Computed values

At the G0W0 from HSE06 level, SrOsF8 [P-42m] (start: HSE06) shows a minimum direct G0W0 band gap (HSE06 starting point) of 4.25 eV and a G0W0 offset of the lowest direct gap above the band gap (HSE06 starting point) of 0.00 eV.
According to G0W0 from HSE06, Cs2H17 [P3] (start: HSE06) has a minimum direct G0W0 band gap (HSE06 starting point) of 5.81 eV and a G0W0 offset of the lowest direct gap above the band gap (HSE06 starting point) of 0.09 eV.
At the G0W0 from HSE06 level, CsRb2KS4 [P31m] shows a minimum direct G0W0 band gap (HSE06 starting point) of 4.27 eV and a G0W0 offset of the lowest direct gap above the band gap (HSE06 starting point) of 0.00 eV.
At the G0W0 from HSE06 level, K3NBr6 [C2/m] (start: HSE06) shows a minimum direct G0W0 band gap (HSE06 starting point) of 4.60 eV and a G0W0 offset of the lowest direct gap above the band gap (HSE06 starting point) of 0.00 eV.
At the G0W0 from HSE06 level, Li2O2 [P-62m] shows a minimum direct G0W0 band gap (HSE06 starting point) of 7.66 eV and a G0W0 offset of the lowest direct gap above the band gap (HSE06 starting point) of 1.01 eV. As measured, Li2O2 (P63/mmc) has an optical gap of 3.0 eV (powder, 295 K, UV/Vis diffuse reflectance).
According to G0W0 from HSE06, Rb2PdH2 [I4/mmm] has a minimum direct G0W0 band gap (HSE06 starting point) of 2.81 eV and a G0W0 offset of the lowest direct gap above the band gap (HSE06 starting point) of 0.32 eV.
At the G0W0 from HSE06 level, TlInCl2 [P21/m] (start: HSE06) shows a minimum direct G0W0 band gap (HSE06 starting point) of 3.33 eV and a G0W0 offset of the lowest direct gap above the band gap (HSE06 starting point) of 0.33 eV.
At the G0W0 from HSE06 level, ordered Cs0.5K0.5H [P3m1] (start: HSE06) shows a minimum direct G0W0 band gap (HSE06 starting point) of 5.75 eV and a G0W0 offset of the lowest direct gap above the band gap (HSE06 starting point) of 0.15 eV.
According to G0W0 from HSE06, TlTeO3F3 [R3] (start: HSE06) has a minimum direct G0W0 band gap (HSE06 starting point) of 3.49 eV and a G0W0 offset of the lowest direct gap above the band gap (HSE06 starting point) of 0.06 eV.
At the G0W0 from HSE06 level, CaNH [Pnma] (start: HSE06) shows a minimum direct G0W0 band gap (HSE06 starting point) of 4.64 eV and a G0W0 offset of the lowest direct gap above the band gap (HSE06 starting point) of 0.04 eV.
At the G0W0 from HSE06 level, elpasolite Cs2NaLuCl6 [Fm-3m] (start: HSE06) shows a minimum direct G0W0 band gap (HSE06 starting point) of 8.77 eV and a G0W0 offset of the lowest direct gap above the band gap (HSE06 starting point) of 0.00 eV.
At the G0W0 from HSE06 level, Ba7O2(O2)5 [Cmcm] shows a minimum direct G0W0 band gap (HSE06 starting point) of 4.37 eV and a G0W0 offset of the lowest direct gap above the band gap (HSE06 starting point) of 0.00 eV.